| formula | symmetry | method | remark | result | lab value |
|---|---|---|---|---|---|
| LuCd2F7 | Aem2 | r2SCAN | - | magnetization M 0.0 Bohr magnetons per atom | - |
| Cs7Th6Cl31 | R-3 | r2SCAN+rVV10 | - | cell volume per atom 30 Å3/atom | - |
| BaZnBiSb | I4/mmm | r2SCAN | - | heat of formation -0.7 eV/atom | - |
| PaIr2Ga | Pnma | r2SCAN | - | cell volume per atom 18 Å3/atom | - |
| Pd5InSe | P4/mmm | r2SCAN | - | D_calc 10.41 g/cm^3; decomposition energy ΔEd (compound minus competing phases) 1 meV/atom; cohesion energy 4.04 eV/atom; Fermi-level density of states 0.46 per eV per atom | - |
| TaBe2 | Fd-3m | r2SCAN | - | D_calc 9.59 g/cm^3; decomposition energy ΔEd (compound minus competing phases) 31 meV/atom; cohesion energy 5.40 eV/atom; Fermi-level density of states 0.41 per eV per atom | density 9.577 g/cm³ (X-ray density) |
| KNa5O3 | P2_1/m | PBE | - | bulk modulus 38 GPa | - |
| Sc2MgAlC4 | Immm | r2SCAN | - | heat of formation -0.2 eV/atom | - |
| Na2MgC4 | P42/nnm | r2SCAN | - | cell volume per atom 19 Å3/atom | - |
| Li3Mo2N4 | R-3m | r2SCAN | - | heat of formation -0.8 eV/atom | - |
| KZnBi | P6_3/mmc | HSE06 | - | heat of formation -0.4 eV/atom | - |
| Ir3CuSn4 | I-42m | r2SCAN | - | cell volume per atom 25 Å3/atom | - |
| BaSi3P4S | I212121 | r2SCAN+rVV10 | - | heat of formation -0.6 eV/atom | - |
| ThRhGe | P-6m2 | r2SCAN | - | D_calc 10.72 g/cm^3; cohesion energy 6.05 eV/atom; Fermi-level density of states 0.716 per eV per atom | - |
| matlockite (PbClF) | - | r2SCAN | - | theoretical lowest direct bandgap 3.91 eV | band gap 5.2 eV (single crystal, reflection spectroscopy) |
| Cs2VO3 | Cmcm | r2SCAN+U | - | highest magnetic moment on any atom 0.66 μB; μ_0M_s 0.00 T; E(lowest non-FM order) − E(FM) -87 meV per magnetic atom | - |
| EuClF | Pnma | r2SCAN | the magnetic order is undecided | highest magnetic moment on any atom 6.77 μB; μ_0M_s 1.42 T; E(lowest non-FM order) − E(FM) 0.0 meV per magnetic atom | - |
| Mo2Cl3F3 | Cmcm | r2SCAN+rVV10 | - | highest magnetic moment on any atom 1.24 μB; μ_0M_s 0.00 T; E(lowest non-FM order) − E(FM) -263 meV per magnetic atom | - |
| CsCl-type LuIr | - | PBE | - | magnetization M 0.0 Bohr magnetons per atom | - |
| Cs2ZrSe3 | Cmcm | r2SCAN+rVV10 | - | cell volume per atom 37 Å3/atom | - |
| CuCdBS3 | C222_1 | HSEsol | - | magnetization M 0.0 Bohr magnetons per atom | - |
| Ca2ZnN2 | I4/mmm | HSE06 | - | theoretical electronic band gap 1.7 eV | optical gap 1.6 eV (roughly, an indirect gap, at 300 K, by diffuse reflectance, on a polycrystal) |
| VBO3 | P-1 | PBE | - | magnetization M 0.0 Bohr magnetons per atom | VBO3 (R-3c): saturation moment per atom 0.362 μB (single crystal, static magnetisation) |
| TiIBr2 | Cmcm | r2SCAN+D4 | - | cell volume per atom 31 Å3/atom | - |